First-principles data

r2SCAN+U predicts that perovskite CaCrO3 has a largest local moment of 1.63 μB, a volume magnetization μ0M of 0.00 T and an energy change from FM to the most stable non-FM ordering of -16 meV per magnetic atom. In the lab, CaCrO3 (Pnma) shows an ordered moment of 1.2 μB (perovskite, for Cr, quoted experimental value).

r2SCAN predicts that cubic Co7 Pt1 (Fm-3m, No. 225) has a largest local moment of 2.04 μB, a volume magnetization μ0M of 1.74 T, a magnitude of the spin polarisation P at the Fermi energy of 68 % and an energy change from FM to the most stable non-FM ordering of 126 meV per magnetic atom.

r2SCAN+U gives CuMn2O4 (P21/c) (remark: the magnetic order is undecided) a largest local moment of 3.35 μB, a volume magnetization μ0M of 0.00 T and an energy change from FM to the most stable non-FM ordering of -69 meV per magnetic atom.

r2SCAN gives tetragonal Ba3 Gd2 O7 (I4/mmm, No. 139) (remark: the magnetic order is undecided) a largest local moment of 6.61 μB, a volume magnetization μ0M of 0.65 T, a magnitude of the spin polarisation P at the Fermi energy of 100 % and an energy change from FM to the most stable non-FM ordering of 2 meV per magnetic atom.

r2SCAN+U+rVV10 gives Bi2Co2O5 (Pc) a largest local moment of 2.56 μB, a volume magnetization μ0M of 0.00 T and an energy change from FM to the most stable non-FM ordering of -9 meV per magnetic atom.

HSE06 predicts that orthorhombic O1 V1 (Pmmn, No. 59) has a largest local moment of 2.16 μB, a volume magnetization μ0M of 0.00 T and an energy change from FM to the most stable non-FM ordering of -358 meV per magnetic atom.

r2SCAN gives tetragonal Mn4 Pd1 (I4/m, No. 87) a largest local moment of 3.92 μB, a volume magnetization μ0M of 0.00 T, a magnitude of the spin polarisation P at the Fermi energy of 0.00 % and an energy change from FM to the most stable non-FM ordering of -263 meV per magnetic atom.

r2SCAN gives hexagonal Ge2 N5 Ti1 Zr1 (P-6m2, No. 187) (remark: the magnetic order is undecided) a largest local moment of 0.21 μB, a volume magnetization μ0M of 0.00 T and a magnitude of the spin polarisation P at the Fermi energy of 0.00 %.

r2SCAN predicts that orthorhombic CuF2·2H2O (Pna2_1, No. 33) has a largest local moment of 0.74 μB, a volume magnetization μ0M of 0.00 T and an energy change from FM to the most stable non-FM ordering of -15 meV per magnetic atom. In experiments on CuF2(H2O)2 (C2/m), the ordered moment is 0.8 μB (for Cu, neutron diffraction).

r2SCAN+rVV10 predicts that orthorhombic Al1 Ga1 Ni1 S4 (Imma, No. 74) has a largest local moment of 1.38 μB, a volume magnetization μ0M of 0.00 T and an energy change from FM to the most stable non-FM ordering of -44.8 meV per magnetic atom.

r2SCAN gives orthorhombic Sb3 Sr3 V1 (Pnma, No. 62) a largest local moment of 1.92 μB, a volume magnetization μ0M of 0.00 T and an energy change from FM to the most stable non-FM ordering of -6 meV per magnetic atom.

r2SCAN+U predicts that triclinic Ba1 Hf1 Ni2 O6 (P1, No. 1) has a largest local moment of 1.67 μB, a volume magnetization μ0M of 0.00 T and an energy change from FM to the most stable non-FM ordering of -56 meV per magnetic atom.

r2SCAN+U gives triclinic Mn1 O6 Y3 (P-1, No. 2) (remark: the magnetic order is undecided) a largest local moment of 3.43 μB, a volume magnetization μ0M of 0.34 T and an energy change from FM to the most stable non-FM ordering of 0.0 meV per magnetic atom.

r2SCAN gives monoclinic Ca3 Nb3 O12 Ti1 Y1 (Pc, No. 7) a largest local moment of 0.44 μB, a volume magnetization μ0M of 0.00 T, a magnitude of the spin polarisation P at the Fermi energy of 0.00 % and an energy change from FM to the most stable non-FM ordering of -8 meV per magnetic atom.

PBEsol gives Co13Ni10B6 (Fm-3m) a largest local moment of 1.51 μB, a volume magnetization μ0M of 0.76 T, a magnitude of the spin polarisation P at the Fermi energy of 62 % and an energy change from FM to the most stable non-FM ordering of 28 meV per magnetic atom.

r2SCAN predicts that MnGe (P6/mmm) has a largest local moment of 2.43 μB, a volume magnetization μ0M of 0.85 T, a magnitude of the spin polarisation P at the Fermi energy of 27 % and an energy change from FM to the most stable non-FM ordering of 41 meV per magnetic atom. Measurements on MnGe (P213) find an ordered moment of 1.81 μB (for Mn, in a model of a helix of constant moment, at 1.8 K, by neutron diffraction, on a powder). Measurements on MnGe (cubic B20 (FeSi type), P213) find a saturation moment per atom of 1 μB (ceramic, high-field magnetisation).

r2SCAN+U gives Ti2VO5 (C2/c) a largest local moment of 2.02 μB, a volume magnetization μ0M of 0.00 T and an energy change from FM to the most stable non-FM ordering of -4 meV per magnetic atom.

r2SCAN predicts that hexagonal B4 Fe11 Ho3 (P6/mmm, No. 191) (remark: 4f moments left out; the magnetic order is undecided) has a largest local moment of 2.82 μB, a volume magnetization μ0M of 0.64 T, a magnitude of the spin polarisation P at the Fermi energy of 44 % and an energy change from FM to the most stable non-FM ordering of -18 meV per magnetic atom.

r2SCAN+U gives tetragonal O6 Rb1 U2 (P4mm, No. 99) a largest local moment of 0.93 μB, a volume magnetization μ0M of 0.00 T and an energy change from FM to the most stable non-FM ordering of -13 meV per magnetic atom.

r2SCAN+rVV10 gives orthorhombic In1 Mo1 O6 (Imm2, No. 44) a largest local moment of 0.32 μB, a volume magnetization μ0M of 0.00 T and an energy change from FM to the most stable non-FM ordering of -8 meV per magnetic atom.

r2SCAN+rVV10 gives BiCu3O4 (Pmmn) a largest local moment of 0.48 μB, a volume magnetization μ0M of 0.00 T and an energy change from FM to the most stable non-FM ordering of -67 meV per magnetic atom.

r2SCAN predicts that NiAs-type CrSe has a largest local moment of 3.71 μB, a volume magnetization μ0M of 1.21 T, a magnitude of the spin polarisation P at the Fermi energy of 100 % and an energy change from FM to the most stable non-FM ordering of 27 meV per magnetic atom. As measured, it has an ordered moment of 2.9 μB (powder, for Cr, in the basal plane, neutron diffraction).

r2SCAN+rVV10 predicts that orthorhombic Cr1 Mn1 Te3 Zn1 (Imm2, No. 44) has a largest local moment of 4.31 μB, a volume magnetization μ0M of 0.26 T, a magnitude of the spin polarisation P at the Fermi energy of 100 % and an energy change from FM to the most stable non-FM ordering of -18 meV per magnetic atom.

r2SCAN gives ThFeAsN (P4/nmm) a largest local moment of 2.89 μB, a volume magnetization μ0M of 0.00 T and an energy change from FM to the most stable non-FM ordering of -326 meV per magnetic atom.